Computed values

Hf5TiC6 (C2/m), (100) surface, 9.7 Å film | PBE | calculated Eg: 0.00 eV
PbSnBr4 (C2/m), 2D slab, 2L | GLLB-SC | calculated Eg: 3.88 eV
6H-CdI2 (P3m1), 2D slab, 2L | PBEsol+D3 | ionization energy: 6.25 eV
Cd3HgZn2Se6 (P3m1) | HSE06@PBE | calculated energy separation between the highest filled and lowest empty states: 0.913 eV
Cu2ZnSnSeS3 (P1) | rev-vdW-DF2 | enthalpy of formation: -0.49 eV atom⁻¹
HfAl3 (Fmmm) | PBE | density of states within about 0.4 eV of the Fermi energy: 0.303 states/eV per atom
Ni3S2 (R32) | PBEsol | lattice parameter a: 5.637 Å | length of lattice vector c: 7.002 Å | density: 6.209 g cm⁻³ | mean nearest-neighbour distance: 2.217 Å | shortest nearest-neighbor distance: 2.217 Å [experiment: a = 5.741, c = 7.139 Å, density 5.82 g/cm³ (heazlewoodite, directly measured, natural mineral)]
Al2AsP (P-4m2), neutral vacancy on the arsenic sublattice, supercell size: 32 atoms | PBEsol+D3(BJ) | calculated maximum gap around the Fermi energy: 0.359 eV | calculated energy separation between the highest filled and lowest empty states: 0.000 eV